formula & space group & system & method & remark & result & experiment \\
\hline
Ti3Zn2 & I4/mmm & - & r2SCAN & - & interstitial electron count per f.u. 0.28 & - \\
Cu2ZrSeS2 & C2/m & - & r²SCAN + SOC & The undoped crystal's own electrons and holes change the coefficient by 10 μV/K or more up to 10¹⁸ per cm³ at 600 K and up to 10¹⁹ at 900 K, and the second set's often at heavier doping and lower temperature too. Those values hang on the gap, and on giving electrons and holes the same relaxation time. r2SCAN usually makes a gap too narrow. HSE06 gives these bands a gap of 1.23 eV & σ/τ (undoped, 300 K) 3.6e-06 ×10¹⁸ per Ω m s & - \\
alpha-ferric oxyhydroxide & - & 600 K & r²SCAN+U & - & heat-capacity-weighted mean anharmonic linewidth relative to frequency (%) 3.8 & - \\
beta-zinc metaphosphate & - & - & r2SCAN & - & lattice vibrational free energy at 600 K -8 meV atom⁻¹ & - \\
tetragonal erbium pyrogermanate & - & point defect $\mathrm{O_{i}}$ & r²SCAN with HSE06 band edges & further charges may be stable; 4f levels left out & transition level ε(0/−2) measured from the VBM 2.75 eV; transition level ε(0/−2) measured down from the CBM 3.02 eV & - \\
Ba$_{6}$AuP$_{2}$I$_{3}$ & C2/m, no. 12 & - & r²SCAN+rVV10 & - & occupation n_5p per I atom 5.7; occupied I 5p band centre relative to E$_{F}$ -5.02 eV & - \\
MgCu$_{2}$ & Fd-3m, no. 227 & - & PBE+D3 & - & K$_{0}$ 107 GPa & bulk modulus 88 GPa (single crystal, 300 K, adiabatic, from single-crystal elastic constants) \\
Sc$_{7}$BCl$_{12}$ & R3, no. 146 & - & r²SCAN shifted to the HSE06 gap & - & α$_{direct}$ at λ = 589 nm 9.7 per μm & - \\
Gd0.125Y0.875TaO4 & C2/c & random alloy & r2SCAN & - & net spin magnetization 0.00 μB/atom & - \\
Ti$_{3}$Mn$_{2}$Au & P4/mmm, no. 123 & 197Au Mössbauer spectroscopy & r2SCAN & - & quadrupole splitting (QS) at the Au site -1.71 mm/s; gold electric field gradient (V$_{zz}$) -16.2 ×10²¹ V/m²; Au quadrupolar asymmetry parameter η$_{Q}$ 0.00 & - \\
EuIn2As2 & P63/mmc & - & r²SCAN+U & - & Weiss temperature 17 K & Curie-Weiss temperature 18.6 K (a mean over directions, from a Curie–Weiss fit to susceptibility, on a single crystal) \\
ZnGa$_{2}$Se$_{2}$S$_{2}$ & P1, no. 1 & - & r2SCAN & - & effective mass of the hole polaron 0.82 m_0 & - \\
ordered In$_{0.2}$Al$_{0.8}$Sb & Imm2, no. 44 & point defect $\mathrm{V_{In}}$ & HSE06 & - & transition level ε(−1/−2) measured from the VBM 0.57 eV & - \\
ordered ZnTe$_{0.5}$Se$_{0.5}$ & I-42d, no. 122 & - & r²SCAN+rVV10 and r²SCAN & - & effective mass of the hole polaron 0.57 m_0 & - \\
P41212 TeO2(110) on F-43m ZnS(111)A & - & - & r²SCAN+rVV10 & - & interface dipole -0.93 eV & - \\
NaCuC$_{2}$ & P4/mmm, no. 123 & 300 K & r2SCAN & - & median relaxation time τ of the heat carriers in the direction of maximum thermal conductivity 1.8 ps & - \\